* monoclinic bismuth chloride (BiCl₃) (P2₁/c, No. 14): r²SCAN+D4 volume 26.3 Å³/atom; vs measured: BiCl3 (Pna21): volume = 27.58 Å³/atom (diffraction)
* monoclinic platinum selenide (PtSe₂) (P2₁/c, No. 14): r²SCAN+D4 volume 22.7 Å³/atom; vs measured: PtSe2 (P-3m1): volume = 20.18 Å³/atom (diffraction)
* hexagonal scandium copper germanide (ScCuGe) (P6̄2m, No. 189): r²SCAN volume 16.1 Å³/atom
* orthorhombic palladium platinum sulfide (PdPt₃S₄) (Pmmm, No. 47): HSEsol volume 18.2 Å³/atom
* hexagonal Sm-Cd compound SmCd₃ (P6₃/mmc, No. 194): r²SCAN volume 24.0 Å³/atom
* tetragonal silver tantalum oxide (AgTaO₃) (I4/mcm, No. 140): r²SCAN volume 12.2 Å³/atom; vs measured: AgTaO3 (R3c): volume = 12.10 Å³/atom (diffraction)
* orthorhombic bismuth aluminum chromium oxide (Bi₂Al₂Cr₂O₉) (Pbam, No. 55): r²SCAN volume 12.3 Å³/atom
* trigonal Rb₂CoSe₂F (P3̄m1, No. 164): r²SCAN+rVV10 volume 21.7 Å³/atom
* Nb2IrB2 (Cmmm), no spin: PBE volume 12.1 Å³/atom
* monoclinic vanadium antimonide (V₃Sb₂) (C2/m, No. 12), non-spin-polarized: r²SCAN volume 17.6 Å³/atom
* rhombohedral rubidium copper oxide (Rb₂Cu₃O₄) (R3̄m, No. 166): r²SCAN volume 16.6 Å³/atom
* trigonal Sc₂Ti₂B₅C (P3̄m1, No. 164): r²SCAN volume 10.3 Å³/atom